r2SCAN meta-GGA run on samarium monosulfide (No. 225) finished: mean atomic volume = 22.7 Å³/atom; vs measured: volume = 23.15 Å³/atom (diffraction)